First-principles data

formula  space group  case  functional  result  expt.
ordered GaTe0.25Se0.75  P-3m1, #164  shear strain of +4.5% between the [11-20] and [0001] directions  HSE06@PBE  calculated band gap 1.30 eV  -
TiCo2Al  P4/mmm, #123  uniaxial strain ε = -4.5% along [001]  DFT (PBEsol)  density of states within about 0.2 eV of the Fermi level 0.708 states/eV per atom; mean Fermi velocity 2.755 10⁵ m/s; spin polarisation near the Fermi level -1.36 %; largest spin moment on one atom 0.330 μB; energy relative to the unstrained cell 16.31 meV/atom; uniaxial stress, positive in tension -10.24 GPa  unstrained TiCo2Al (Fm-3m): ordered moment = 0.35 μB (for Co)